{"formula": "Sc2HfCo3", "sg": "No. 123", "xc": "r2SCAN + SOC", "Hf orbital moment for magnetization along the c axis [μ_B]": -0.032, "orbital moment μL of Sc with magnetisation parallel to [110] [μ_B]": -0.012, "orbital moment μL of Hf with magnetisation parallel to [110] [μ_B]": -0.022}
{"formula": "Cu2SnS2", "sg": "No. 6", "xc": "DFT-r2SCAN", "phonon contribution to the Helmholtz free energy (T = 200 K) [meV atom⁻¹]": -6}
{"formula": "Mg8Ir2Bi3", "sg": "No. 65", "xc": "DFT-r2SCAN", "Ir-site Vzz [×10²¹ V/m²]": 8.05, "Ir quadrupolar asymmetry parameter ηQ": 0.06, "Ir NQCC (absolute value) [MHz]": 159, "highest NQR transition frequency for Ir [MHz]": 79.5}
{"formula": "PtAu5", "sg": "No. 12", "xc": "DFT-r2SCAN", "lowest plasmon energy [eV]": 23.61, "hyperbolic bandwidth [eV]": 0.00}
{"formula": "Sr6ScAl(BO3)6", "sg": "No. 148", "case": "electrons as charge carriers", "xc": "HSE06 + SOC", "remark": "The electrons are so heavy that they may hop rather than move in bands, which the calculation assumes", "300 K Seebeck coefficient when doped to 1e+18 carriers per cubic centimeter [μV/K]": -792, "300 K Seebeck coefficient when doped to 1e+19 carriers per cubic centimeter [μV/K]": -594, "300 K Seebeck coefficient when doped to 1e+20 carriers per cubic centimeter [μV/K]": -395, "300 K Seebeck coefficient when doped to 1e+21 carriers per cubic centimeter [μV/K]": -191}
{"formula": "Gd3OsAl3Ge2", "sg": "No. 189", "case": "189Os Mössbauer effect", "xc": "DFT-r2SCAN", "quadrupolar coupling constant at the Os nucleus [mm/s]": -5.99, "Os-site Vzz [×10²¹ V/m²]": -8.41, "Os quadrupolar asymmetry parameter ηQ": 0.00}
{"formula": "BaIr6In12", "sg": "No. 166", "case": "193Ir Mössbauer effect", "xc": "DFT-r2SCAN", "ΔEQ(Ir) [mm/s]": 0.71, "Ir-site Vzz [×10²¹ V/m²]": 4.24, "Ir quadrupolar asymmetry parameter ηQ": 0.72}
{"formula": "Ni3PtSi4", "sg": "No. 11", "case": "V_Pt^{×} defect, platinum-rich environment", "xc": "DFT-r2SCAN", "remark": "ends as Ni on Pt's site, 4.4 Å from a vacancy of Ni", "defect formation enthalpy ΔHf [eV]": 2.17}
{"formula": "Pd(111) on LiGaO2(100) (β-NaFeO2 structure)", "xc": "r2SCAN+rVV10 with HSE06 band edges", "Ec − EF at the interface [eV]": 2.27}
{"formula": "SrMg3(CO3)4", "sg": "No. 155", "case": "at T = 600 K", "xc": "DFT-r2SCAN", "grain-interior phonon thermal conductivity parallel to a at 100 nm grain size [W m⁻¹ K⁻¹]": 2.2, "lattice contribution to the thermal conductivity along b within one grain of size 100 nm [W m⁻¹ K⁻¹]": 2.2, "grain-interior phonon thermal conductivity parallel to c at 100 nm grain size [W m⁻¹ K⁻¹]": 1.9}
{"formula": "NaZnPO4", "sg": "No. 14", "case": "Mn_Zn defect, defect formation energy minimized over growth conditions", "xc": "r2SCAN with HSE06 band edges", "formation energy with the Fermi level at midgap [eV]": 0.22}
{"formula": "AgZn2MnSe4", "sg": "I-42m", "xc": "DFT-r2SCAN", "Se c-axis RMS displacement at 298 K [Å]": 0.122, "root-mean-square displacement of selenium perpendicular to the c axis at 298 K [Å]": 0.129}
{"formula": "AgSbO3", "sg": "Fd-3m", "case": "on the r2SCAN structure", "lab value": "optical gap 2.3 eV (at room temperature, by spectroscopic ellipsometry, on a polished pressed pellet)", "xc": "G₀W₀@r2SCAN", "theoretical band gap [eV]": 2.71}
{"formula": "Fe67Mo10Al8B15 glass", "xc": "DFT-r2SCAN", "remark": "a learned potential made the glass", "elastic modulus (E) [GPa]": 131.482}
{"formula": "Li2IrPtCd2In2", "sg": "No. 115", "xc": "DFT-r2SCAN", "Ir-site Vzz [×10²¹ V/m²]": -1.23, "Ir quadrupolar asymmetry parameter ηQ": 0.00, "Ir NQCC (absolute value) [MHz]": 24.3, "highest NQR transition frequency for Ir [MHz]": 12.2, "Pt-site Vzz [×10²¹ V/m²]": 2.32, "Pt quadrupolar asymmetry parameter ηQ": 0.00}
{"formula": "Zr6IrCu5", "sg": "No. 65", "xc": "DFT-r2SCAN", "Ir-site Vzz [×10²¹ V/m²]": 1.94, "Ir quadrupolar asymmetry parameter ηQ": 0.00, "Ir NQCC (absolute value) [MHz]": 38.4, "highest NQR transition frequency for Ir [MHz]": 19.2}